DFT results

With CHGNet 0.3.0 (machine-learned potential), we obtain for D022 TaPd3 a mean atomic volume of 15.6 Å^3/atom. When TaPd3 (I4/mmm) is measured, the volume is 15.01 Å³/atom (diffraction).

Calculations on Cs3 F6 Yb1 [#225] with r²SCAN+rVV10 yield a mean atomic volume of 23.4 Å^3/atom.

With LDA, we obtain for In1 Pb1 [#166] a mean atomic volume of 26.9 Å^3/atom.

With vdW-DF-C09, we obtain for Ga5 In1 N6 [#8] a mean atomic volume of 12.3 Å^3/atom.

With PBE, we obtain for Li1 O4 V2 [#11] a mean atomic volume of 11.1 Å^3/atom. When Li1 O4 V2 (Fd-3m) is measured, the volume is 10.00 Å³/atom (295 K, diffraction).

With PET-OMAD-S (machine-learned potential), we obtain for Hf1 Nb1 O4 [#115] (ε_[001] = +1.2%, uniaxial) a mean atomic volume of 10.6 Å^3/atom.

With LAK, we obtain for Cr1 Mo2 N4 V1 [#164] a mean atomic volume of 9.5 Å^3/atom.

With PBE+U, we obtain for F6 K1 Rb1 V1 [#216] a mean atomic volume of 21.5 Å^3/atom.

Calculations on Al2 N4 Sc1 Y1 [#8] with PBE yield a mean atomic volume of 11.2 Å^3/atom.

With PET-OMAD-S (machine-learned potential), we obtain for AlInN2 [Pm] (Pm order with 44% unlike pairs) a mean atomic volume of 10.5 Å^3/atom.

Calculations on Dy1 N2 Y1 [#123] with PBEsol yield a mean atomic volume of 14.2 Å^3/atom.

With PBEsol, we obtain for zinc silicon nitride [#160] a mean atomic volume of 10.5 Å^3/atom.